Computed values

Q: What does GFN1-xTB (tight binding) give for MoNb8 (I4/mmm)?
A: The B_0 is 101 GPa.

Q: What does DFT (r2SCAN) give for ordered In0.5Ga0.5P0.25Sb0.75 (P-4m2)?
A: The elastic modulus C44 is 38.05 GPa, the Poisson's ratio ν_H in the Hill approximation is 0.261, the Vickers hardness (empirical model) is 4.548 GPa, the longitudinal sound speed in the polycrystalline material is 4.164 km/s, the speed of sound (shear waves, polycrystal) is 2.367 km/s and the Debye temperature Θ_D from the average sound velocity is 253.4 K.

Q: What does HSE06+D3 give for CO2-III (Cmce) (at 4 GPa)?
A: The theoretical smallest direct gap is 9.417 eV.

Q: What does LAK give for Hf3In (P6_3/mmc)?
A: The formation enthalpy is -0.10 eV/atom.

Task: estimate the DFT (r2SCAN) result for AlHgY2 (P4/mmm).
Answer: mean atomic volume 24.5 Å3/atom

Task: estimate the r2SCAN+D3(BJ) result for ClLuSe (Pmmn).
Answer: formation enthalpy -2.32 eV/atom

Task: estimate the DFT (PBEsol) result for CsFe2As2 (I4/mmm).
Answer: speed of sound (shear waves, polycrystal) 2.183 km/s and Debye temperature Θ_D from the average sound velocity 262.8 K
Experiment gives it a Debye temperature of 275 K (ThCr2Si2-type tetragonal, single crystal, calorimetric, specific heat).

Q: What does AM05 give for MoRh2 (I4/mmm)?
A: The formation enthalpy is -0.16 eV/atom.